Simulation summary

With DFT (PBEsol), we obtain for Mn3NiN (P-4m2) (+1.2% biaxial strain in the (001) plane) a cell volume per atom of 11 Å^3/atom. Experiment gives unstrained Mn3NiN (Pm-3m) a volume of 11.74 Å³/atom (diffraction).
With rSCAN, we obtain for β-Zn2V2O7 (-1.2% [100] uniaxial strain) (remark: doubtful) a m_h* (harmonic average over directions) of 2.550 m_0.
Calculations on the beryllium magnesium mercury selenide BeMg3Hg3Se7 (R3m, rhombohedral) with SevenNet-0 (machine-learned potential) yield a cell volume per atom of 27 Å^3/atom.
With DFT (PBEsol), we obtain for W2Rh3Co3 (Amm2) a DOS within ~0.2 eV of E_F of 0.666 states/eV per atom, a DOS spin polarization near E_F of -7.58 % and a highest spin moment of any atom of 0.572 μB.
Calculations on the strontium calcium vanadium oxide SrCaV2O6 (P4/mmm, tetragonal) with DFT (PBEsol) (remark: doubtful: it includes the strain energy of another functional's geometry) yield a formation energy from the elements of -3.1 eV per atom.
With DFT (PBEsol), we obtain for Al6P5As (P3m1, trigonal) (+2% biaxial strain in (0001), no Poisson relaxation) an average nearest-neighbor distance of 2.394 Å, a shortest bond length from Al to its first coordination sphere of 2.385 Å and a maximum distance from Al to its first-shell neighbors of 2.473 Å.
With r2SCAN meta-GGA, we obtain for the barium strontium hafnium oxide BaSr2Hf3O9 (P-3m1, trigonal) a cell volume per atom of 14 Å^3/atom.
With rVV10, we obtain for PdO8ICl (R3, rhombohedral) (with the lattice vectors of NiO8ICl) (remark: doubtful) a DOS within ~0.4 eV of E_F of 0.468 states/eV per atom.
With DFT-LDA, we obtain for intermetallic RuAl2 (I4/mmm, tetragonal) (remark: doubtful: it includes the strain energy of another functional's geometry) a formation energy from the elements of -0.7 eV per atom.
Calculations on RhAg (Cmmm) with DFT (PBE) yield a DOS within ~0.2 eV of E_F of 1.321 states/eV per atom and an average v_F of 3.469 10⁵ m/s.
Calculations on thortveitite-type Lu2Si2O7 with r2SCAN meta-GGA yield a theoretical density of 6.201 g cm⁻³, an average nearest-neighbor distance of 1.734 Å, a length of lattice vector a of 6.769 Å, a b lattice parameter of 8.855 Å, a length of lattice vector c of 4.734 Å and a conventional-cell β of 102.0 degrees. In the lab, it shows a density of 6.23 g/cm³ (thortveitite type, monoclinic) and a = 6.762, b = 8.835, c = 4.711 Å (293 K, X-ray diffraction, on the paper's own axes).
With WC, we obtain for the magnesium zirconium nitride MgZrN2 (R-3m, rhombohedral) a formation energy from the elements of -1.7 eV per atom.
With EAM (force field), we obtain for dhcp Al (P6_3/mmc, hexagonal) (under biaxial strain of +2% in the (0001) plane) an elastic strain energy of 4.259 meV per atom and a mean in-plane stress σ_∥ (positive = tensile) of 2.103 GPa.
Calculations on the tin lead telluride SnPb3Te4 (Pm-3m, cubic) with DFT (PBEsol) (remark: doubtful) yield a longitudinal sound velocity v_l (polycrystalline) of 3.248 km s⁻¹, a transverse sound velocity v_t of the polycrystalline aggregate of 1.889 km s⁻¹ and a Debye temperature from elastic constants of 195.3 K.
With DFT-LDA, we obtain for the tantalum silicide TaSi (P6_3/mmc, hexagonal) (at 1.5 GPa) (remark: without LO-TO splitting) a highest optical phonon frequency at Γ of 477 cm^-1.
Calculations on ordered HgTe0.25Se0.75 (P-43m, cubic) with DFT (PBEsol) yield a longitudinal sound velocity v_l (polycrystalline) of 2.895 km s⁻¹, a transverse sound velocity v_t of the polycrystalline aggregate of 1.308 km s⁻¹ and a Debye temperature from elastic constants of 140.8 K.